Computed values

With r2SCAN meta-GGA, we obtain for PbH2 (space group P41212) (remark: doubtful) a harmonic mean of the directional hole effective masses of 2.303 m_e.

With PET-MAD-S 1.6 (machine-learned potential), we obtain for Sn7S2Se5 (space group C2/m) an atomic volume of 27 Å³ per atom.

Calculations on BN (space group P6₃/mmc, #194) (-1% (0001) biaxial strain) with DFT-LDA yield a conduction-band effective mass of 0.49 m_e.

Calculations on TiNb₂CN₂ (space group P3̄m1, #164) with DFT (PBE) yield a theoretical bandgap energy of 0.0 eV.

Calculations on Mg17La2 (space group P63/mmc) (-2% biaxial strain in the (11-20) plane) with PET-MAD-S 1.6 (machine-learned potential) yield an atomic volume of 24 Å³ per atom. Measurements on unstrained Mg17La2 (P63/mmc) find a volume of 25.05 Å³/atom (diffraction).

With DFT (PBE), we obtain for CaCN₂ (space group R3̄m, #166) (-1.2% strain applied along the [112̄0] axis) a lowest zone-centre optic mode frequency (negative when imaginary) of 236.7 1/cm, an average electronic part of the relative permittivity of 3.359 and a polarization-averaged long-wavelength refractive index of 1.833.

Calculations on In₄GaAl₃N₈ (space group Cm, #8) with PET-OMat-S (machine-learned potential) (remark: without LO-TO splitting) yield a highest Γ-point phonon frequency of 720 1/cm.

With rigid-ion Morse (force field), we obtain for TiSiO₄ (space group I4̄, #82) (+0.5% (110) biaxial strain) an E(ε) − E(0) of 0.277 meV atom⁻¹ and an average of the two in-plane principal stresses (tension taken as positive) of 0.442 GPa.

With r2SCAN+D3(BJ), we obtain for Hf₂ZrTiS₂Se₆ (space group Cm, #8) (+1.5% (100) biaxial strain) a maximum first-shell bond length around hafnium of 2.672 Å and a lattice strain Δd/d_0 of the (100) planes of -0.721 %.

Calculations on Cd₃B₂Ge₃C₂ (space group P6̄m2, #187) with PET-OMat-S (machine-learned potential) yield an atomic volume of 16 Å³ per atom.

With DFT (PBEsol), we obtain for Ruddlesden–Popper Sr₃Ru₂O₇ (space group I4/mmm, #139) an atomic volume of 13 Å³ per atom. Experimentally, Sr3Ru2O7 (I4/mmm) has a volume of 12.96 Å³/atom (diffraction).

With SCAN, we obtain for HfGeSi₂O₈ (space group I4̄m2, #119) a theoretical bandgap energy of 2.2 eV.

With MACE-MPA-0 (machine-learned potential), we obtain for SrZnAsI (space group Pmm2, #25) (remark: doubtful: it relaxed to a cell whose proportions differ from the given one's by over 8%) an atomic volume of 40 Å³ per atom.

With PET-OMAD-S (machine-learned potential), we obtain for Y₆AlC₂Pb (space group P4/mmm, #123) (remark: without LO-TO splitting) a highest Γ-point phonon frequency of 504 1/cm.

With DFT (PBEsol), we obtain for Mg₂ZnO₃ (space group P3m1, #156) (-2.4% (0001) biaxial strain) a theoretical lowest direct band-gap energy E_dir of 1.921 eV.

Calculations on Y₂AuO₄ (space group I4/mmm, #139) with DFT (PBEsol) yield a unit-cell parameter a of 4.034 Å, a lattice parameter c of 11.44 Å, a mass per unit volume of 7.827 g/cm³ and a nearest-neighbor distance averaged over all atoms of 2.166 Å.